At the HISS level, AgAlSnS$_4$ (I$\bar{4}$) shows a calculated band gap of 3.4 eV.
At the hybrid DFT (HSE06) level, ScInAl$_2$N$_4$ (P2/m) shows a calculated band gap of 3.1 eV.
At the hybrid DFT (HSE06) level, Y$_2$SSe$_2$ (C2/m) (with the lattice vectors of Sc$_2$SSe$_2$) shows a calculated band gap of 1.3 eV.
According to hybrid DFT (HSE06), FeAlO$_4$ (P2$_1$/c) (with the lattice vectors of RuAlO$_4$) has a calculated band gap of 0.0 eV.
At the DFT (r2SCAN) level, ottemannite Sn$_2$S$_3$ (biaxially strained by -1.5% in the (001) plane, cell otherwise fixed) shows a calculated band gap of 0.7 eV. Experimentally, unstrained Sn2S3 (Pnma) has a band gap of 1.14 eV (powder, optical measurement).
At the HSEsol level, La$_2$IrNi (R3m) shows a calculated band gap of 0.0 eV.
According to HSE12s, MgCu$_2$S$_2$ (R$\bar{3}$m) has a calculated band gap of 2.2 eV.
At the DFT (LDA) level, NbRu$_2$CN$_2$ (Amm2) shows a calculated band gap of 0.0 eV.
According to hybrid DFT (HSE06), ZrTiSi$_2$O$_8$ (Immm) has a calculated band gap of 2.9 eV.
At the hybrid DFT (HSE06) level, ZrSnS2Se2 (P-3m1) shows a calculated band gap of 0.8 eV.
According to HISS, In$_3$Ga$_2$P$_3$As$_2$ (Imm2) has a calculated band gap of 1.6 eV.
At the DFT (PBEsol) level, LaPtPb$_3$ (I4mm) shows a calculated band gap of 0.0 eV.
At the hybrid DFT (HSE06) level, NaBiZr2O6 (Imm2) shows a calculated band gap of 4.2 eV.
According to hybrid DFT (HSE06), Ba4SnP (P4/mmm) (on the lattice of Sr4SnP) has a calculated band gap of 0.0 eV.
According to DFT (PBEsol), defect zinc-blende Si$_3$P$_4$ (-1.5% isotropic strain within the (110) plane) has a calculated band gap of 0.0 eV.
According to HISS, RbSrTlCl₆ (P312, No. 149) has a calculated band gap of 4.3 eV.
At the HLE17 level, GaAl$_2$P$_2$Sb (I$\bar{4}$m2) (+3% isotropic strain within the (001) plane) shows a calculated band gap of 1.6 eV.
At the DD-r2SCANH level, Mg$_2$PbSnS$_4$ (Pmm2) (with the lattice vectors of Mg$_2$PbSnSe$_4$) shows a calculated band gap of 2.0 eV.
At the hybrid DFT (HSE06) level, RaTe$_2$ (C2/c) shows a calculated band gap of 1.1 eV.
At the DD-r2SCANH level, K2RbSc3Te6 (Cm) shows a calculated band gap of 2.0 eV.
At the DFT (LDA) level, In$_4$HgSeTe$_2$ (P2/m) (2 GPa) shows a calculated band gap of 0.0 eV.
At the RS-DDH level, RbK5P2 (P3m1) shows a calculated band gap of 1.0 eV.
According to optB86b-vdW, MgLaSn (P4/nmm) has a calculated band gap of 0.0 eV.
According to HISS, MgCd$_3$S$_4$ (R3m) (biaxially strained by -4.5% in the (10$\bar{1}$0) plane, cell otherwise fixed) has a calculated band gap of 3.1 eV.
At the revTPSS level, HfSn$_2$Se$_6$ (R$\bar{3}$) shows a calculated band gap of 0.2 eV.
According to hybrid DFT (HSE06), Ge$_4$SiC$_3$ (P3m1) has a calculated band gap of 0.0 eV.
According to r2SCANh, Cd$_3$Mg$_2$Se$_5$ (R3m) has a calculated band gap of 2.1 eV.
According to r2SCAN+D3(BJ)-ATM+SOC, BaCaBeSb$_2$ (Cmc2$_1$) (-0.8% isotropic strain within the (100) plane) has a calculated band gap of 0.2 eV.
At the HSEsol level, LiNO₂ (Amm2, No. 38) shows a calculated band gap of 2.8 eV.
According to HISS, Mg$_2$W$_3$O$_8$ (P6$_3$mc) (remark: doubtful: the cells may differ in a second way, such as a distortion that only some of them made, so their differences needn't come from the stated change) has a calculated band gap of 2.6 eV.
According to DFT (PBEsol), CrB3 (R-3m) (on the lattice of WB3) has a calculated band gap of 0.0 eV.
According to DFT (PBEsol), MgBeZn$_2$Te$_4$ (P3m1) has a calculated band gap of 1.7 eV.